orthorhombic RbCdAsTe3 in Pmn2_1 | HSE06 | calculated smallest direct gap: 2.05 eV
ordered In<sub>0.5</sub>Ga<sub>0.5</sub>S in R3m, No. 160 | r²SCAN | calculated smallest direct gap: 1.59 eV
ordered Sr<sub>2</sub>AgHg<sub>0.5</sub>Cd<sub>1.5</sub>V<sub>3</sub>O<sub>12</sub> in P1, No. 1 | HSE06 | calculated smallest direct gap: 3.56 eV
PbPt<sub>3</sub>O<sub>7</sub> in R-3, No. 148 | HSE06 | calculated smallest direct gap: 3.07 eV
GaAlTe5 in I-4 | HSE06 | calculated smallest direct gap: 1.92 eV | calculated E<sub>g</sub>^SOC: 1.56 eV
HgGeS in Cmc2<sub>1</sub>, No. 36 | HSE06 | calculated smallest direct gap: 0.49 eV
TlIn(PO<sub>4</sub>)(OH) in Pna2<sub>1</sub>, No. 33 | HSE06 | calculated smallest direct gap: 4.83 eV | mass per unit volume: 5.50 g/cm^3 | energy relative to the most stable decomposition products: -11 meV per atom
rhombohedral GeSe | HSE06 | calculated smallest direct gap: 0.70 eV; vs experiment: GeSe (Pnma): smallest direct gap 1.15 eV (single crystal, room-temperature absorption)
SiSe<sub>2</sub> in Ibam, No. 72 | HSE06+D3 | calculated smallest direct gap: 2.86 eV | mass per unit volume: 3.92 g/cm^3 | energy relative to the most stable decomposition products: 20 meV per atom; vs experiment: density 3.65 g/cm³
ordered Ga<sub>0.25</sub>Al<sub>0.75</sub>N in Pmn2<sub>1</sub>, No. 31 | HSE06 | calculated smallest direct gap: 4.96 eV; vs experiment: Ga0.25Al0.75N (alloy, wurtzite, P63mc): band gap 5.25 eV (film, 300 K, deep-UV photoluminescence)
W<sub>2</sub>MoSe<sub>4</sub>S<sub>2</sub> in R3m, No. 160 | HSE06+D3 | calculated smallest direct gap: 0.88 eV | mass per unit volume: 8.56 g/cm^3 | energy relative to the most stable decomposition products: 38 meV per atom
Cd<sub>2</sub>InSbTe<sub>2</sub> in Imm2, No. 44 | r2SCAN+rVV10 | calculated smallest direct gap: 0.80 eV